Calculated properties

trigonal Pb2GeS3 in P-3m1, #164, +2.4% biaxial strain parallel to (0001)
functional: TASK
calculated band gap E_g: 0.53 eV

trigonal ScIn2YN4 in P3m1, #156, biaxially strained by +3% in the (11-20) plane, cell otherwise fixed
functional: GLLB-SC
calculated band gap E_g: 1.55 eV

cubic CrSi2 in Fm-3m, #225
functional: AM05
calculated band gap E_g: 0.00 eV
experiment: CrSi2 (P6222): band gap 0.34 eV (300 K, bulk sample)

orthorhombic KSn3P3 in Pnma, #62, -3.6% strain applied along the [010] axis
functional: HSE06@PBE
calculated band gap E_g: 1.83 eV

monoclinic Na2ZnHfO4 in C2/m, #12, [010], [100] shear strain component = +1.2%
functional: PBE0
calculated band gap E_g: 5.40 eV

monoclinic Si3GeC2 in Cc, #9, +1.2% biaxial strain parallel to (001)
functional: PBEsol
remark: doubtful: the gap is so narrow that the bands may be crossed or inverted
calculated band gap E_g: 0.03 eV

Hf2WMo3N6 in P3m1, at 2 GPa
functional: rev-vdW-DF2
calculated band gap E_g: 0.00 eV

rhombohedral ScVC2 in R-3m, #166, -0.75% biaxial strain parallel to (0001)
functional: LDA
calculated band gap E_g: 0.00 eV

monoclinic Mg2ZnO3 in C2/m, #12, C2/m ordering, 44% unlike pairs
functional: HSE06@PBE
calculated band gap E_g: 5.03 eV

ilmenite-type MgSnO3 in R-3, -0.5% biaxial strain in the (0001) plane
functional: revPBE
calculated band gap E_g: 2.95 eV
experiment: MgSnO3 (phase not stated): optical gap 3.38 eV (film, direct allowed, spray-deposited from 1:1 Mg:Sn solution, annealed at 500 C, Tauc plot)

rhombohedral Cd3SnS4 in R-3m, #166, lattice parameters set to Cd3GeS4 values
functional: PBEsol
calculated band gap E_g: 0.00 eV

orthorhombic AlB3N4 in Pmm2, #25
functional: GFN1-xTB (tight binding)
remark: doubtful: it relaxed to a cell whose proportions differ from the given one's by over 8%
calculated band gap E_g: 0.64 eV

β-Si3N4 in P6_3/m, #176, +0.8% strain applied along the [0001] axis
functional: HSE06@PBE
calculated band gap E_g: 5.54 eV
experiment: unstrained Si3N4 (amorphous): band gap 5.0 eV (stoichiometric)

tetragonal Hg2STe in P4/mmm, #123, P = 3 GPa
functional: r²SCAN
calculated band gap E_g: 0.00 eV

monoclinic NiMo3 in P2/m, #10, lattice parameters set to WMo3 values
functional: SCAN
calculated band gap E_g: 0.00 eV

hexagonal InAlO3 in P6_3/mmc, #194, P = 3 GPa
functional: PBEsol+D3(BJ)
calculated band gap E_g: 2.35 eV

L10 PtZn in P4/mmm, #123, P = 12 GPa
functional: MS2
calculated band gap E_g: 0.00 eV

4H-SiC, +0.5% biaxial strain parallel to (10-10)
functional: PBE0@PBE
calculated band gap E_g: 3.72 eV
experiment: unstrained SiC (4H, P63mc): band gap 3.26 eV (below 5 K)

wurtzite AlSb in P6_3mc, #186
functional: HSE06
calculated band gap E_g: 1.56 eV
experiment: AlSb (F-43m): band gap 1.6 eV (300 K)

hexagonal Al3As3N8 in P-6, #174, P = 15 GPa
functional: LDA
calculated band gap E_g: 0.00 eV

WReS2Te2, 2D form
functional: r²SCAN
calculated band gap E_g: 0.00 eV

monoclinic HfZr6CN6 in Cm, #8, +1.5% biaxial strain parallel to (100)
functional: LDA
calculated band gap E_g: 0.00 eV

anti-NiAs-type NbN, biaxially strained by +2.4% in the (0001) plane, cell otherwise fixed
functional: TPSS
calculated band gap E_g: 0.00 eV
experiment: unstrained NbN (Fm-3m): band gap 0 eV (a metal, no gap)

trigonal InAlPSb in P3m1, #156, -2.4% biaxial strain parallel to (10-10)
functional: r²SCAN
calculated band gap E_g: 0.00 eV